Computed values

Calculations on orthorhombic La₂PtSi₃ in Pmm2, orthorhombic with PBEsol yield a volume of 21.3 Å³/atom.
With r2SCAN, we obtain for orthorhombic ScVO₄ in Cmcm, orthorhombic a bulk modulus of 92 GPa. Measurements on ScVO4 (zircon, I41/amd) find a bulk modulus of 178 GPa (300 K, high-pressure powder XRD).